DFT results

Within HSE, a nanosheet of BiSbTe3 in R3m, rhombohedral (3-layer) is found to have a computed band gap of 0.56 eV.

The (010) surface of MoGeSi in Fdd2 (8.8 Å film) was studied in DFT-LDA, where its computed band gap equals 0.00 eV.

Re2NbTaHf2 in C2/m, monoclinic was studied in GGA-PBE, where its computed band gap equals 0.00 eV.

ZrHfSnBaO6 in Fmm2, orthorhombic was studied in revPBE, where its computed band gap equals 3.07 eV.

Within HSE, TiCuRbPN in Pmm2, orthorhombic is found to have a computed band gap of 0.88 eV.

TiZrCa2O6 in Fm-3m, cubic was studied in HSE, where its computed band gap equals 4.00 eV.

Experiment gives bulk Ag3PS4 (Pmn21) an optical gap of 2.43 eV (at room temperature, by diffuse reflectance). A (100) slab of Ag3PS4 in Pmn21, orthorhombic (15.1 Å thick film) was studied in GGA-PBE, where its computed band gap equals 1.61 eV.

When bulk Sb2Se3 (orthorhombic, Pnma) is measured, the band gap is 1.2 eV (0 K, approximate). A nanosheet of Sb2Se3 in Pnma, orthorhombic (2-layer) was studied in PBE+D3(BJ), where its computed band gap equals 0.75 eV.

When SiO2 (P3221) is measured, the optical gap is 8.5 eV (the onset of absorption, not the exciton's peak, at 80 K, by optical absorption, on a single crystal). Within HSE06@PBE, the (001) surface of α-cristobalite SiO2 in P41212 (7.0 Å film) is found to have a computed band gap of 5.50 eV.

A (111) slab of ScMg3 in Pm-3m, cubic (7.8 Å thick film) was studied in GGA-PBE, where its computed band gap equals 0.00 eV.

Measurements on Ga0.75Al0.25As (alloy, F-43m) find a band gap of 1.81 eV (film, 300 K, direct, reflectivity). Within HSE06@PBE, AlGa3As4 in Cm, monoclinic is found to have a computed band gap of 1.11 eV.

Within GGA-PBEsol, a slab model of the (001) surface of PbSe (thickness ≈ 9 Å, Ba substituted for the outermost Pb) is found to have a computed band gap of 1.20 eV.

A (11-20) slab of Zn2BeS3 in P3m1, trigonal (7.3 Å thick film) was studied in rSCAN, where its computed band gap equals 3.52 eV.

Within revPBE+D3(BJ), a (100) slab of GeSiO4 in Pmn21, orthorhombic (8.3 Å thick film) is found to have a computed band gap of 1.02 eV.

Within GGA-PBEsol, Au5As in R32 is found to have a computed band gap of 0.00 eV.

Within HSE06@PBE, orthorhombic SnCd2O4 is found to have a computed band gap of 1.75 eV.